Calculated properties

Crystal	Symmetry	observed	Theory	E_form [eV per atom]
half-Heusler PrNiBi	-	-	HSE06	-0.8
Ce2Mo2C3	C2/m, #12	-	r2SCAN	-0.4
Ti2Ga	P6_3/mmc, #194	formation enthalpy = -117 kJ/mol (powder, 298 K, direct synthesis calorimetry)	revTPSS	-0.5
Sr3Au3Al2	Cmcm, #63	-	r2SCAN	-0.7
Cd2SiCAs4	I-4, #82	-	r2SCAN+rVV10	0.2
Sr2BiVO6	Cmc2_1, #36	-	HSE06	-2.5
PdCu6	R-3m, #166	-	r2SCAN	0.0
Na2ZnRhO4	P2/c, #13	-	HSE06	-1.3
Mg26BeSe27	Fm-3m	-	B3LYP	-1.4
Li8CrO6	P63cm	-	r2SCANh	-2.1
TlHfF5	P2_1/c, #14	-	r2SCAN	-3.5
Ni3CuN	Pm-3m, #221	-	r2SCAN	0.0
SC16 gallium arsenide	-	GaAs (F-43m): formation enthalpy = -71 kJ/mol (298 K)	r2SCAN+rVV10	-0.3
Sc9Al3N2	P4/mmm	-	r2SCAN	-0.9
4H-silicon carbide	-	formation enthalpy = -66.6 kJ/mol (4H)	r2SCAN	-0.3
Sc6Te2S3	C2/m	-	r2SCAN	-1.6